formula	symmetry	case	theory	remark	net moment [μB per atom]	measured
Mo₂VS₅Se	P3m1	-	PBEsol+SOC	-	0.07	-
1T-vanadium(IV) sulfide	-	+1.12% [112̄0]/[0001] shear strain	LDA (VWN)	-	0.00	-
SnFe₂Mn	Fm3̄m	-	DFT (PBEsol)	not the ground state	0.76	SnFe2Mn (P63/mmc): saturation moment per atom 1.468 μB (polycrystal, 10 K)
Cu₂Ni₄IrCo	I4/mmm	-	hybrid DFT (HSE06)	-	0.76	-
FeCu4S4	I-42m	at 1.5 GPa	hybrid DFT (HSE06)	-	0.44	-
Al₂TlMn	I4/mmm	-	DFT-LDA	not the ground state	0.69	-
Ni2Cu3	R-3m	-	DFT (PBEsol)	-	0.06	-
Sr2Mn2OTe2F2	I4/mmm	-1.5% uniaxial strain along [110]	r2SCAN+rVV10	-	0.00	-
CoPdAgIn	Pmmm	-	DFT (PBEsol)	doubtful: it relaxed to a cell whose proportions differ from the given one's by over 8%	0.26	-
NiCu₂SiO₄	P2/m	+1.6% axial strain in the [001] direction	hybrid DFT (HSE06)	-	0.25	-
BaMo2O4	Imma	-	WC	-	0.00	-
Pt₃PdCo₄	I4/mmm	-	r2SCAN+rVV10	-	1.23	-